Computed values

When AgBiI4 (Imma) is calculated with HSE06 hybrid DFT, the computed energy band gap is 1.9 eV. In the lab, AgBiI4 (rudorffite, hexagonal setting, R-3m) shows a band gap of 1.72 eV (powder, UV-vis diffuse reflectance).
When Tl2IBr (Pmma) is calculated with HSE06 hybrid DFT, the computed energy band gap is 2.4 eV.